Formula & Symmetry & System & Theory & Atomic volume [A^3/atom] & experiment \\
\hline
Au3Sb & Pmm2 & - & AM05 & 19.0 & - \\
In2AsSb & P-4m2 & - & PBEsol & 24.4 & - \\
TaNb2VO10 & Pm & - & PBEsol & 13.4 & - \\
Li₈PbO₆ & R3̄ & - & PET-MAD-S 1.6 (machine-learned potential) & 9.2 & volume 9.24 Å³/atom (diffraction) \\
Ag4Cu3In3 & Amm2 & at 20 GPa & PET-OMat-S (machine-learned potential) & 15.2 & - \\
LaPb₂TaO₆ & P4/mmm & P = 12 GPa & PBE & 15.2 & - \\
Zr4Mo2ON & P-3m1 & - & PET-MAD-S 1.6 (machine-learned potential) & 16.1 & - \\
SiSn & Cm & - & PBEsol & 26.8 & - \\